Simulation summary

GGA-PBEsol run on Mg5ZnO6 [Cmmm], at 5 GPa (remark: without LO-TO splitting) finished: highest-frequency Γ mode without LO–TO splitting = 577 1/cm
GGA-PBEsol run on Y2PF3 [#65] (remark: without LO-TO splitting) finished: highest-frequency Γ mode without LO–TO splitting = 513 1/cm
GGA-PBEsol run on Zr3Si3N8 [#146] (remark: without LO-TO splitting) finished: highest-frequency Γ mode without LO–TO splitting = 888 1/cm
GFN1-xTB (tight binding) run on CuPt-ordered InP0.5As0.5 [#160], uniaxial strain ε = -0.5% along [0001] (remark: without LO-TO splitting) finished: highest-frequency Γ mode without LO–TO splitting = 327 1/cm
PET-OMAD-S (machine-learned potential) run on HfO2 [P42/nmc], -1.5% uniaxial strain along [100] (remark: without LO-TO splitting) finished: highest-frequency Γ mode without LO–TO splitting = 665 1/cm; vs measured: unstrained HfO2 (monoclinic, P21/c): highest zone-centre phonon = 774 cm⁻¹ (highest Raman-active mode, Raman spectroscopy)
CHGNet 0.3.0 (machine-learned potential) run on LaCoO2Se [Pmm2] (remark: doubtful: it relaxed to a cell whose proportions differ from the given one's by over 8%; without LO-TO splitting) finished: highest-frequency Γ mode without LO–TO splitting = 496 1/cm
MACE-MPA-0 (machine-learned potential) run on Ta3HfC2O2 [#156] (remark: without LO-TO splitting) finished: highest-frequency Γ mode without LO–TO splitting = 425 1/cm
Stillinger-Weber (force field) run on zinc-blende ZnS, under biaxial strain of +1% in the (001) plane, other dimensions fixed (remark: without LO-TO splitting) finished: highest-frequency Γ mode without LO–TO splitting = 465 1/cm; vs measured: unstrained ZnS (F-43m): highest zone-centre phonon = 277.5 cm⁻¹ (16 K, Raman scattering)
SevenNet-l3i5 (machine-learned potential) run on Hg4TeO7 [#216] (remark: without LO-TO splitting) finished: highest-frequency Γ mode without LO–TO splitting = 554 1/cm
rigid-ion Morse (force field) run on Sn2ZrSiO8 [#156] (remark: without LO-TO splitting) finished: highest-frequency Γ mode without LO–TO splitting = 1074 1/cm
SevenNet-l3i5 (machine-learned potential) run on MgZnSe2 [Cmmm] (remark: without LO-TO splitting) finished: highest-frequency Γ mode without LO–TO splitting = 286 1/cm
RPBE run on ruthenium oxide [#136] (remark: without LO-TO splitting) finished: highest-frequency Γ mode without LO–TO splitting = 667 1/cm; vs measured: highest zone-centre phonon = 716 cm⁻¹ (rutile, single crystal, B2g, highest of Raman-active modes only, Raman scattering)
PET-OMAD-S (machine-learned potential) run on Sn4S5Se3 [R3m] (remark: without LO-TO splitting) finished: highest-frequency Γ mode without LO–TO splitting = 303 1/cm
MACE-MPA-0 (machine-learned potential) run on Sr4N2O [#139] (remark: without LO-TO splitting) finished: highest-frequency Γ mode without LO–TO splitting = 436 1/cm
PET-MAD-S 1.6 (machine-learned potential) run on PbAg2 [#225] (remark: without LO-TO splitting) finished: highest-frequency Γ mode without LO–TO splitting = 118 1/cm
GGA-PBEsol run on potassium fluoride [#225] (remark: without LO-TO splitting) finished: highest-frequency Γ mode without LO–TO splitting = 183 1/cm; vs measured: highest zone-centre phonon = 185.8 cm⁻¹
DFT-LDA run on rock-salt lithium hydride, uniaxial strain ε = +2% along [111] (remark: without LO-TO splitting) finished: highest-frequency Γ mode without LO–TO splitting = 637 1/cm; vs measured: unstrained LiH (Fm-3m): highest zone-centre phonon = 592 cm⁻¹ (zone-centre TO phonon)
MEAM (force field) run on hcp nickel [#194], uniaxial strain ε = -1.6% along [1-100] (remark: without LO-TO splitting) finished: highest-frequency Γ mode without LO–TO splitting = 309 1/cm
DFT-LDA run on HfMoS4 [#187] (remark: without LO-TO splitting) finished: highest-frequency Γ mode without LO–TO splitting = 434 1/cm
r²SCAN run on löllingite-type ruthenium diarsenide, (001) biaxial strain, ε = +2% (remark: without LO-TO splitting) finished: highest-frequency Γ mode without LO–TO splitting = 284 1/cm
DFT-LDA run on 1T-tin(IV) selenide [#164], under 4 GPa (remark: without LO-TO splitting) finished: highest-frequency Γ mode without LO–TO splitting = 242 1/cm
PBE+D3(BJ) run on In2NAs [#115] (remark: without LO-TO splitting) finished: highest-frequency Γ mode without LO–TO splitting = 404 1/cm
GGA-PBEsol run on AuLiSe [#194], cell parameters taken from LiAuTe (remark: without LO-TO splitting) finished: highest-frequency Γ mode without LO–TO splitting = 181 1/cm
GGA-PBEsol run on ordered Si0.5Ge0.5 [#156], under 2 GPa (remark: without LO-TO splitting) finished: highest-frequency Γ mode without LO–TO splitting = 492 1/cm; vs measured: Si0.5Ge0.5 (diamond-type random alloy, Fd-3m): highest zone-centre phonon = 490 cm⁻¹ (film, 300 K, Raman scattering)